As measured, NaO2Rh (R-3m) has a volume of 10.75 Å³/atom (diffraction). Within PET-OMat-S (machine-learned potential), NaO₂Rh (Fd-3m) is found to have a volume per atom of 11.1 A^3/atom. Experiment gives unstrained O3PbTi (P4mm) a volume of 12.66 Å³/atom (90 K, diffraction). tetragonal perovskite O₃PbTi (-1.5% equibiaxial strain in (001)) was studied in PBEsol, where its volume per atom equals 12.9 A^3/atom. LaRu₄Sb₄Y (C2/m) was studied in MACE-MPA-0 (machine-learned potential), where its volume per atom equals 21.4 A^3/atom. A two-dimensional (2D) nanosheet of O₃Sn₂Zn (+4% in-plane biaxial strain) was studied in HSE03, where its IP equals 5.46 eV. When O2Sn (P42/mnm) is measured, the volume is 11.92 Å³/atom (diffraction). columbite-type O₂Sn was studied in vdW-DF-cx, where its volume per atom equals 12.0 A^3/atom. Within PBEsol, tetragonal O₂Zr (uniaxial strain ∥ [001]: +2%) is found to have an energy difference ΔE with respect to the unstrained lattice of 3.674 meV atom⁻¹ and a uniaxial normal stress (compression negative) of 5.323 GPa. Within PBEsol, As₂Au₂InP (P3m1) is found to have a density of states N(E) averaged over approximately EF ± 0.4 eV of 0.607 states/eV per atom. As₂B₅P₃ (R3m) was studied in AM05, where its calculated direct gap Eg,dir equals 2.600 eV. GeO₆Si₂ (C2) was studied in LDA, where its calculated direct gap Eg,dir equals 4.907 eV. In experiments on CoGe (P213), the Debye temperature is 403 K (calorimetric, T^3 term of the low-temperature heat capacity). Within PBEsol, CoGe (Pm-3m) is found to have a Debye temperature from elastic wave velocities of 279.0 K. HfO₅W (Pmn2₁) (P = 16 GPa) was studied in r2SCAN, where its conduction-band effective mass equals 0.65 m_e. Within PBEsol, Ta2S5 (Pmmn) is found to have a volume per atom of 26.7 A^3/atom. CrMoN₂ (P-3m1) was studied in RPBE (remark: doubtful), where its density of states N(E) averaged over approximately EF ± 0.2 eV equals 0.682 states/eV per atom and its mean Fermi speed equals 4.351 10⁵ m/s. Measurements on CoPt (phase not stated) find a density of 15.7 g/cm³ (X-ray density). Within PBE, CoPt (Pm-3m) is found to have a theoretical density of 15.43 g/cm^3, a mean nearest-neighbor separation of 2.609 Å, a unit-cell parameter a of 3.012 Å and a shortest Pt nearest-neighbor distance of 2.609 Å. Li₄N₄NbSc (P2/m) (constrained to the Li₄YNbN₄ lattice) was studied in PBEsol, where its conduction-band effective mass equals 0.64 m_e. Within PBEsol, Al2PAs (Pmn21) is found to have a bulk modulus B of 79 GPa. SiF4 (I4/mmm) (at 2 GPa) was studied in HSE06@PBE, where its calculated direct gap Eg,dir equals 9.296 eV. Within PBEsol, Fe3CoB4 (Pm) (-2% uniaxial strain along [001]) is found to have a volume per atom of 7.6 A^3/atom. CdI2-type HfS₂ (uniaxial strain ∥ [11-20]: -1%) was studied in PET-OMat-S+D3(BJ) (machine-learned potential), where its energy difference ΔE with respect to the unstrained lattice equals 0.870 meV atom⁻¹ and its uniaxial normal stress (compression negative) equals -1.339 GPa. PPbSbZn₂ (P4mm) (P = 4 GPa) was studied in revTPSS, where its density of states N(E) averaged over approximately EF ± 0.2 eV equals 0.403 states/eV per atom. Within PBEsol, CoCuMg₁₄O₁₆ (P4/mmm) is found to have a net magnetic moment μ of 0.09 μB per atom. NiRu₁₁ (Pmm2) was studied in r2SCAN, where its volume per atom equals 13.3 A^3/atom. rhombohedral LiNbO₃ (R3c) was studied in PBEsol, where its wavenumber of the lowest-lying optical phonon at the Brillouin zone centre (negative if imaginary) equals 148.2 cm^-1. Within PBEsol, Li4AsCl (R-3m) is found to have a theoretical density of 2.027 g/cm^3, a mean nearest-neighbor separation of 2.497 Å, a unit-cell parameter a of 4.290 Å, a c of 21.30 Å and an average distance from the As site to its 8 nearest neighbors of 2.490 Å.